Calculations on TiBr3 in Pm-3m with rev-vdW-DF2 yield a net moment of 0.25 μB/atom.

Calculations on Lu<sub>3</sub>GaO<sub>6</sub> in R3 with HSE06 hybrid DFT yield a volume of 12.6 Å³/atom.

In the lab, CsIO3 (R3m) shows a volume of 20.37 Å³/atom (296 K, diffraction). With r2SCAN meta-GGA, we obtain for CsIO<sub>3</sub> in R3m a volume of 20.6 Å³/atom.

In the lab, TlInSe2 (I4/mcm) shows a band gap of 1.2 eV (indirect). Calculations on tetragonal TlInSe<sub>2</sub> in I4/mcm with HSE06 hybrid DFT yield a computed band gap of 1.21 eV.